{"formula": "Pt1 S4 V1", "sg": "Cm, No. 8", "case": "↑↑↓ spin order", "xc": "r2SCAN+D3(BJ)", "magnetization M [μB/atom]": 0.06}
{"formula": "Ag3 Ta1", "sg": "P4/nmm, No. 129", "xc": "r2SCAN", "average volume per atom [Å³ per atom]": 17.4}
{"formula": "Pt4 Ru5", "sg": "I4/mmm, No. 139", "xc": "PET-OMat-S (machine-learned potential)", "shear modulus (VRH average) [GPa]": 110.7, "VRH Young's modulus [GPa]": 291.6, "elastic stiffness c11 [GPa]": 494.4, "elastic stiffness c12 [GPa]": 115.8, "elastic stiffness c13 [GPa]": 202.2, "elastic stiffness c33 [GPa]": 372.5}
{"formula": "S2 Sn1", "sg": "P6_3/mmc, No. 194", "xc": "r2SCAN+D3(BJ)", "remark": "doubtful: two programs disagree under rev-vdW-DF2", "unit-cell edge length c [Å]": 12.33}
{"formula": "Hf2 S2 Se4 Ta1", "sg": "P3m1, No. 156", "case": "ε_[0001] = +1.6%, uniaxial", "xc": "vdW-DF-C09", "DOS within ~0.2 eV of EF [states/eV per atom]": 0.305}
{"formula": "Cr2 N5 Nb2 Ta1", "sg": "Imm2, No. 44", "case": "at 10 gigapascals", "xc": "PBEsol", "magnetization M [μB/atom]": 0.44}
{"formula": "Sc2MnPt9", "sg": "I4/mmm", "case": "I4/mmm order with 67% unlike pairs", "xc": "r2SCAN", "remark": "not the ground state", "magnetization M [μB/atom]": 0.41}
{"formula": "Fe3 Ge4 Ti1 Y2", "sg": "C222, No. 21", "xc": "MACE-MPA-0 (machine-learned potential)", "average volume per atom [Å³ per atom]": 16.8}
{"formula": "Cd1 Mg1", "sg": "R-3m, No. 166", "xc": "r2SCAN", "bulk modulus B0 [GPa]": 47}
{"formula": "B2 Ga2 N3 P1", "sg": "P3m1, No. 156", "xc": "rev-vdW-DF2", "DOS within ~0.2 eV of EF [states/eV per atom]": 0.154}
{"formula": "Al7 As3 N1 P3", "sg": "R3m, No. 160", "xc": "SevenNet-0 (machine-learned potential)", "shear modulus (VRH average) [GPa]": 19.31, "VRH Young's modulus [GPa]": 53.73, "elastic stiffness c11 [GPa]": 97.35, "elastic stiffness c12 [GPa]": 78.81, "elastic stiffness c13 [GPa]": 59.06, "elastic stiffness c33 [GPa]": 159.5}
{"formula": "CsCl-type ScAs", "sg": "Pm-3m, No. 221", "xc": "WC", "ΔHf [eV per atom]": -0.95, "experiment": "ScAs (Fm-3m): formation enthalpy -268 kJ/mol (298 K, thermochemical tables)"}